Calculated properties

AlPt₂Mg [I4/mmm, no. 139] | HSE06 hybrid DFT (remark: without LO-TO splitting) | highest phonon wavenumber at q = 0 (without LO–TO splitting): 351 cm-1
ZrHfCO [R3m, no. 160] | WC | density of states N(E) averaged over approximately EF ± 0.2 eV: 0.126 states/eV per atom
CuPd₂As [Fm3̄m, no. 225] | DFT-LDA | density of states N(E) averaged over approximately EF ± 0.2 eV: 0.406 states/eV per atom | mean magnitude of the group velocity on the Fermi surface: 6.526 10⁵ m/s
KBiSTe [R3m] | r2SCAN meta-GGA (remark: without LO-TO splitting) | highest phonon wavenumber at q = 0 (without LO–TO splitting): 206 cm-1
Sn₃ZrSe₈ [R3̄m, no. 166] | sX-LDA | computed direct band gap: 0.259 eV
TaWMo2Si8 [Pmmm] | HSE06 hybrid DFT | volume per atom: 13.6 Å^3/atom
In₂Ni [Fm3̄m, no. 225], constrained to the PdIn₂ lattice | LDA (VWN) | computed bandgap energy: 0.00 eV
BaMnGe [P4/nmm], at 2 GPa | DFT (PBEsol) | volume per atom: 25.1 Å^3/atom; vs measured: BaMnGe (P4/nmm) at ambient pressure: volume = 26.73 Å³/atom (diffraction)
Mn₃CrHf₂ [R3̄m, no. 166], [11̄00] axis strained uniaxially by -0.75% | r2SCAN meta-GGA (remark: doubtful) | volume per atom: 15.4 Å^3/atom
CuAu-ordered AlGaAs₂, 3 GPa | PBEsol+D3 | computed bandgap energy: 1.09 eV
eta-AuSn4 [Ccce] | HSE12s | computed bandgap energy: 0.00 eV
GaAl₂InP₂Sb₂ [Pm, no. 6] | HISS | volume per atom: 25.4 Å^3/atom
Au4Ag [I4/mmm] | HSE06 hybrid DFT | density of states N(E) averaged over approximately EF ± 0.2 eV: 0.245 states/eV per atom
InCu₅Te [P4/mmm, no. 123] | vdW-DF-C09 | formation energy from the elements: 0.17 eV atom⁻¹
MgS [C2/m, no. 12] | rVV10 | lattice parameter a: 7.219 Å | unit cell dimension b: 4.163 Å | lattice parameter c: 6.802 Å | calculated density: 1.962 g/cc | mean nearest-neighbour (NN) spacing: 2.437 Å | average distance from S to its 4 nearest neighbors: 2.477 Å; vs measured: MgS (cubic, Fm-3m): density = 2.68 g/cm³ (298 K)
Ti₄N₃ [Cmmm, no. 65], -2.25% [010] uniaxial strain, lateral dimensions fixed | HSE06 hybrid DFT | density of states N(E) averaged over approximately EF ± 0.2 eV: 0.369 states/eV per atom | elastic strain energy: 7.740 meV atom⁻¹ | axial stress under uniaxial loading (tensile positive): -10.75 GPa
Ti₆SeO₅ [P6̄2m, no. 189] | HSE06 hybrid DFT | computed bandgap energy: 0.00 eV
Sr₂KO₆I [R3̄, no. 148], (112̄0) plane strained biaxially by -0.75% | DD-RSH-CAM | computed direct band gap: 7.535 eV
MnNiO2 [Cmmm], at 12 GPa | DFT (PBEsol) | largest Ni–ligand distance in the first coordination shell: 2.117 Å | volume strain εV: -5.836 %
In2B5N6P [R3m] | DFT (PBEsol) | formation energy from the elements: -0.14 eV atom⁻¹
TaLaO₄ [I4₁/a, no. 88] | r2SCAN meta-GGA | formation energy from the elements: -3.51 eV atom⁻¹
Na3LaAc2Te6 [C2/m] | r2SCAN meta-GGA | ε∞ (isotropic average): 5.963 | direction-averaged n(0): 2.442
4H-ZnS, under +4.5% shear between [11̄00] and [112̄0] | optB88-vdW | elastic strain energy: 3.997 meV atom⁻¹ | shearing stress (τ): 1.406 GPa
GaAl₄N₃O₃ [Pmm2, no. 25] | r2SCAN meta-GGA | average distance from Ga to its 4 nearest neighbors: 1.959 Å